| Formula | Symmetry | System | Theory | Remark | Result | lab value |
|---|---|---|---|---|---|---|
| cubic In₃La | #221 | - | r²SCAN | doubtful | average DOS within approximately ±0.2 eV of the Fermi level 0.549 states/eV per atom; ⟨vF⟩ 4.813 10⁵ m/s | - |
| hexagonal AgIn₂Ni₃ | #187 | - | r²SCAN | - | average DOS within approximately ±0.2 eV of the Fermi level 0.550 states/eV per atom; polarization-averaged intraband plasma energy 4.137 eV; ab-plane unscreened plasma frequency 3.774 eV; intraband plasma frequency ωp (E ∥ c) 4.782 eV; ρ0λ averaged over transport directions 13.72 10⁻¹⁶ Ω m²; basal-plane ρλ 15.16 10⁻¹⁶ Ω m² | - |
| tetragonal lanthanum disilicide | #139 | - | GGA-PBEsol | - | average DOS within approximately ±0.2 eV of the Fermi level 0.487 states/eV per atom; ⟨vF⟩ 6.450 10⁵ m/s | - |
| V3S2 | R32 | - | GGA-PBEsol | - | average DOS within approximately ±0.2 eV of the Fermi level 1.156 states/eV per atom; G_VRH 43.17 GPa; Hill Young's modulus EH 119.2 GPa; elastic stiffness constant C11 193.4 GPa; elastic stiffness constant C12 135.3 GPa; elastic stiffness constant C13 146.1 GPa | - |
| orthorhombic Al₂Ti | #71 | - | GGA-PBEsol | - | average DOS within approximately ±0.2 eV of the Fermi level 0.958 states/eV per atom; ⟨vF⟩ 3.218 10⁵ m/s | - |
| cubic MoV₂ | #227 | using the TaV₂ cell parameters | GGA-PBEsol | - | average DOS within approximately ±0.2 eV of the Fermi level 0.637 states/eV per atom; polarization-averaged intraband plasma energy 4.207 eV; ρ0λ averaged over transport directions 12.37 10⁻¹⁶ Ω m² | - |
| hexagonal Ni₃Sn | - | - | GGA-PBE | doubtful | average DOS within approximately ±0.2 eV of the Fermi level 0.591 states/eV per atom | - |
| trigonal CMoOTa | #156 | - | GGA-PBEsol | - | average DOS within approximately ±0.2 eV of the Fermi level 0.517 states/eV per atom; ⟨vF⟩ 3.824 10⁵ m/s; G_VRH 102.2 GPa; Hill Young's modulus EH 272.4 GPa; elastic stiffness constant C11 442.3 GPa; elastic stiffness constant C12 244.5 GPa | - |
| tetragonal Al₅NbTi₂ | #123 | - | RPBE | - | average DOS within approximately ±0.2 eV of the Fermi level 0.494 states/eV per atom | - |
| tetragonal C₂HfTa | #129 | using the HfZrC₂ cell parameters | r²SCAN | doubtful | average DOS within approximately ±0.2 eV of the Fermi level 0.282 states/eV per atom | - |
| B1 indium(II) selenide | - | - | GGA-PBEsol | - | average DOS within approximately ±0.2 eV of the Fermi level 0.480 states/eV per atom; ⟨vF⟩ 8.798 10⁵ m/s; polarization-averaged intraband plasma energy 6.787 eV; ρ0λ averaged over transport directions 10.52 10⁻¹⁶ Ω m² | - |
| rutile-type iridium(IV) oxide | - | +2.4% (001) biaxial strain | BLYP | - | average DOS within approximately ±0.2 eV of the Fermi level 0.601 states/eV per atom; ΔE vs. the undeformed cell 15.07 meV atom⁻¹; average in-plane normal stress (+ tensile, − compressive) 8.803 GPa | - |
| rhombohedral ordered W₀.₆Mo₀.₄ | #166 | - | optB88-vdW | - | average DOS within approximately ±0.2 eV of the Fermi level 0.518 states/eV per atom | - |
| cubic HgLi | #221 | using the LiPb cell parameters | PBE+D3 | - | average DOS within approximately ±0.2 eV of the Fermi level 0.370 states/eV per atom; ⟨vF⟩ 10.59 10⁵ m/s | - |
| CsCl-type AuZn | - | under 10 GPa | GGA-PBEsol | - | average DOS within approximately ±0.2 eV of the Fermi level 0.230 states/eV per atom; ⟨vF⟩ 14.65 10⁵ m/s; polarization-averaged intraband plasma energy 9.697 eV; ρ0λ averaged over transport directions 7.894 10⁻¹⁶ Ω m² | - |
| iridium | - | - | GGA-PBE | - | average DOS within approximately ±0.2 eV of the Fermi level 0.961 states/eV per atom; ⟨vF⟩ 7.580 10⁵ m/s; polarization-averaged intraband plasma energy 10.36 eV; ρ0λ averaged over transport directions 3.763 10⁻¹⁶ Ω m² | Ir (Fm-3m): product of resistivity and mean free path = 3.8 10⁻¹⁶ Ω m² (film, 295 K, by Fuchs' model, Fuchs-Sondheimer fit of resistivity against thickness) |
| rhombohedral NVW | #160 | - | GGA-PBEsol | - | average DOS within approximately ±0.2 eV of the Fermi level 0.615 states/eV per atom; ⟨vF⟩ 3.469 10⁵ m/s; G_VRH 99.80 GPa; Hill Young's modulus EH 270.9 GPa; elastic stiffness constant C11 459.3 GPa; elastic stiffness constant C12 239.4 GPa | - |
| gray tin (elemental tin) | - | (001) plane strained biaxially by -3%, remaining dimensions unchanged | GGA-PBE | - | average DOS within approximately ±0.2 eV of the Fermi level 0.042 states/eV per atom | - |
| cubic ordered Nb₀.₅Ta₀.₅ | #221 | - | revPBE | - | average DOS within approximately ±0.2 eV of the Fermi level 1.516 states/eV per atom; ⟨vF⟩ 5.212 10⁵ m/s; G_VRH 49.39 GPa; Hill Young's modulus EH 136.0 GPa; elastic stiffness constant C11 255.7 GPa; elastic stiffness constant C12 148.8 GPa | - |
| TiP-type zirconium monoarsenide | - | (0001) plane strained biaxially by +2%, remaining dimensions unchanged | LDA | - | average DOS within approximately ±0.2 eV of the Fermi level 0.337 states/eV per atom | - |
| MgNi2Sn | Fm-3m | - | r²SCAN | - | average DOS within approximately ±0.2 eV of the Fermi level 0.485 states/eV per atom; ⟨vF⟩ 6.659 10⁵ m/s | - |
| trigonal PtRu₂ | #164 | - | GGA-PBEsol | - | average DOS within approximately ±0.2 eV of the Fermi level 1.023 states/eV per atom; ⟨vF⟩ 5.234 10⁵ m/s; G_VRH 173.4 GPa; Hill Young's modulus EH 439.5 GPa; elastic stiffness constant C11 596.7 GPa; elastic stiffness constant C12 211.7 GPa | - |
| AgAl3 | I4/mmm | - | GGA-PBEsol | - | average DOS within approximately ±0.2 eV of the Fermi level 0.329 states/eV per atom; ⟨vF⟩ 13.33 10⁵ m/s; G_VRH 25.79 GPa; Hill Young's modulus EH 70.74 GPa; elastic stiffness constant C11 154.3 GPa; elastic stiffness constant C12 64.76 GPa | - |
| cubic niobium(III) nitride | #225 | - | revTPSS | - | average DOS within approximately ±0.2 eV of the Fermi level 0.434 states/eV per atom; ⟨vF⟩ 8.892 10⁵ m/s | - |
| Hf3ZrN4 | P4/mmm | - | GGA-PBEsol | - | average DOS within approximately ±0.2 eV of the Fermi level 0.295 states/eV per atom; G_VRH 169.5 GPa; Hill Young's modulus EH 424.4 GPa; elastic stiffness constant C11 496.3 GPa; elastic stiffness constant C12 233.8 GPa; elastic stiffness constant C13 120.0 GPa | - |
| AgPt | P-3m1 | on the lattice of AgAl | GGA-PBEsol | - | average DOS within approximately ±0.2 eV of the Fermi level 0.858 states/eV per atom | - |
| HfZrCSi | P4/mmm | - | r²SCAN | - | average DOS within approximately ±0.2 eV of the Fermi level 0.154 states/eV per atom; ⟨vF⟩ 4.994 10⁵ m/s; G_VRH 98.59 GPa; Hill Young's modulus EH 244.5 GPa; elastic stiffness constant C11 287.9 GPa; elastic stiffness constant C12 124.1 GPa | - |
| trigonal CuIr | #164 | - | GGA-PBE | - | average DOS within approximately ±0.2 eV of the Fermi level 0.899 states/eV per atom; ⟨vF⟩ 3.996 10⁵ m/s | - |
| TaNbCN | Pmm2 | - | GGA-PBE | - | average DOS within approximately ±0.2 eV of the Fermi level 0.562 states/eV per atom; ⟨vF⟩ 3.525 10⁵ m/s | - |
| tetragonal diplatinum silicide | - | - | LDA | - | average DOS within approximately ±0.2 eV of the Fermi level 0.240 states/eV per atom; ⟨vF⟩ 10.97 10⁵ m/s; polarization-averaged intraband plasma energy 7.389 eV; ab-plane unscreened plasma frequency 6.194 eV; intraband plasma frequency ωp (E ∥ c) 9.331 eV; ρ0λ averaged over transport directions 10.70 10⁻¹⁶ Ω m² | - |
| hexagonal AlTa₃ | #194 | - | LDA | - | average DOS within approximately ±0.2 eV of the Fermi level 1.371 states/eV per atom | - |
| tetragonal C₂SiW | #115 | using the TiSiC₂ cell parameters | GGA-PBEsol | - | average DOS within approximately ±0.2 eV of the Fermi level 0.461 states/eV per atom | - |